Simulation summary

r²SCAN gives KSb5S8 (Pc, No. 7) a formation enthalpy of -0.48 eV per atom. OFR2 predicts that L21 Pd2TiSn has a volume per atom of 16.3 Å³/atom. r2SCAN with independent particles and r2SCAN's gap predicts that chalcopyrite CuGaS2 (r2SCAN-optimized structure) (remark: at long wavelengths) has a refractive index of 2.77 and a birefringence magnitude of 0.0170. Experiment gives it a refractive index of 2.67 (chalcopyrite) and a size of the birefringence of 0.0057 (ne < no). r2SCAN0 predicts that C14 GdRu2 has a spin magnetic moment of Gd of 7.36 Bohr magnetons and a spin magnetic moment of Ru of 1.27 Bohr magnetons. GGA-PBEsol predicts that CaFeSi2O6 (C2/c) (remark: of the electrons alone, at long wavelengths) has a refractive index of 2.24 and a birefringence magnitude of 0.676. In experiments on it, the refractive index is 1.73 (hedenbergite (clinopyroxene), at 589 nm, anisotropic crystal) and the size of the birefringence is 0.025 (hedenbergite, single crystal, at 589 nm, natural mineral, gamma minus alpha). SCAN gives 1T-TiSe2 (P-3m1, No. 164) a B0 of 29 GPa. GGA-PBEsol gives TbScO3 (Pnma, No. 62) a lattice parameter a of 5.698 Å, a lattice parameter b of 7.873 Å and a c of 5.405 Å. Experiment gives it a = 5.73, b = 7.916, c = 5.464 Å (orthorhombic perovskite, Pnma setting, powder X-ray diffraction, on the paper's own axes). r²SCAN gives Sr2YbNbO6 (P21/c, No. 14) a spin magnetic moment of Yb of 0.94 Bohr magnetons. HSEsol predicts that Th3P4-type La3Se4 has a magnetization M of 0.00 μ_B/atom. GGA-PBE predicts that YbVO4 (I41/amd, No. 141) has a magnetization M of 0.17 μ_B/atom. HSEsol gives monoclinic ZnWO4 (remark: of the electrons alone, at long wavelengths) a refractive index of 2.13 and a birefringence magnitude of 0.135. Experimentally, ZnWO4 (P2/c) has a refractive index of 2.19 (single crystal, at 633 nm). HSE06+D3 predicts that kyawthuite (BiSbO4) (C2/c) has a formation enthalpy of -1.43 eV per atom. vdW-DF2 gives cementite (Fe3C) (Pnma, No. 62) a spin magnetic moment of Fe of 1.92 Bohr magnetons. BLYP gives Mg10Si3O14(OH)4 (Pnn2) a rigidity modulus μ of the isotropic aggregate of 83.3 GPa, a polycrystalline Young's modulus E of 206 GPa, an effective isotropic Poisson ratio of 0.238, a C11 of 242 GPa, a C12 of 55.0 GPa and a C13 of 86.9 GPa. In experiments on Mg10Si3O14(OH)4 (superhydrous B, Pnnm), the shear modulus is 96.99 GPa (Hill average of single-crystal elastic constants) and the Poisson's ratio is 0.24 (Hill average of single-crystal elastic constants). BLYP gives Pd(IO3)2 (Pbca, No. 61) (remark: it relaxed far from the starting structure) a formation enthalpy of -0.21 eV per atom. r²SCAN gives NZP-type RbTi2(PO4)3 a formation enthalpy of -2.80 eV per atom.